Simulation summary

compound & space group & case & experimental value & theory & volume per atom [Å³/atom] \\
\hline
wadsleyite (Mg2SiO4) & Imma & - & volume = 9.62 Å³/atom (diffraction) & r2SCAN & 9.6 \\
Zr2TiWN4 & C2/m & -1.5% biaxial strain in the (100) plane & - & r2SCAN & 10.7 \\
C6H10F6N2Si & P2/c & at 4 GPa & C6H10F6N2Si (P2/c) at ambient pressure: volume = 9.40 Å³/atom (100 K, diffraction) & r2SCAN+rVV10 & 8.0 \\
GaAg3 & P63/mmc & - & - & r2SCAN & 16.9 \\
Ca3ZnO & Pm-3m & -1% biaxial strain in the (110) plane & - & PBEsol & 21.3 \\
Zr3Ta5N8 & Amm2 & - & - & r2SCAN & 11.1 \\
NpAsS & P4/nmm & +1.5% biaxial strain in the (001) plane & - & r2SCAN & 22.0 \\
KVS2O8 & C2/m & - & - & r2SCAN & 13.7 \\